When MgZnO2 (alloy, P63mc) is measured, the band gap is 4.5 eV (film). According to HSE06@PBE, MgZnO<sub>2</sub> (P4/mmm) (-2.25% biaxial strain in (100), no Poisson relaxation) has a calculated electronic band gap of 3.5 eV.
At the optB86b-vdW level, RuPt2NiSi2 (R-3m) (at 20 GPa) shows a calculated electronic band gap of 0.0 eV.
According to HSE06@PBE, Cd<sub>2</sub>Zn<sub>2</sub>S<sub>3</sub>Se (P3m1) (keeping the Mg<sub>2</sub>Zn<sub>2</sub>S<sub>3</sub>Se lattice) has a calculated electronic band gap of 2.2 eV.
As measured, unstrained HfSiO4 (amorphous) has a band gap of 6.0 eV. According to DFT-PBE, HfSiO<sub>4</sub> (P6<sub>3</sub>mc) (keeping the GeSiO<sub>4</sub> lattice) has a calculated electronic band gap of 5.0 eV.